DFT results

Compound	Symmetry	Case	Functional	Remark	Result	experiment
ordered ZnSe0.75Te0.25	P3m1	-	HSE	-	calculated VBM–CBM gap 1.53 eV	-
Cu2MgSiS3Se	Cm	-	GGA-PBEsol	-	hole effective mass (harmonic mean over directions) 0.581 m0; arithmetic mean of the Voigt and Reuss shear moduli 28.44 GPa; Young's modulus (Voigt–Reuss–Hill average) 76.24 GPa; Voigt-Reuss-Hill Poisson ratio ν_VRH 0.341; polycrystalline longitudinal sound velocity 5.511 km s⁻¹	-
Zn2HgSe2Te	Cm	+0.75% shear strain between [100] and [010]	r²SCAN	without LO-TO splitting	ω_max(Γ) 211 cm^-1	-
SnCs2Se3	Cmcm	-	GGA-PBEsol	doubtful	hole effective mass (harmonic mean over directions) 0.568 m0	-
GeTe	Cmcm	-	SG4	doubtful: it includes the strain energy of another functional's geometry	E_f 0.04 eV/atom	GeTe (R3m): formation enthalpy = -33.5 kJ/mol
AlPtNiTi	F-43m	-	HSE	-	calculated VBM–CBM gap 0.00 eV	-
ferroelectric orthorhombic HfO2	-	-3% uniaxial strain parallel to [001]	GGA-PBEsol	-	strain energy 10.59 meV/atom; σ (uniaxial, tension positive) -9.823 GPa	-
MgZn3S4	P-4m2	-	LDA	-	calculated VBM–CBM gap 2.13 eV	Zn0.75Mg0.25S (alloy, P63mc): band gap = 3.95 eV (film, 300 K, optical transmission)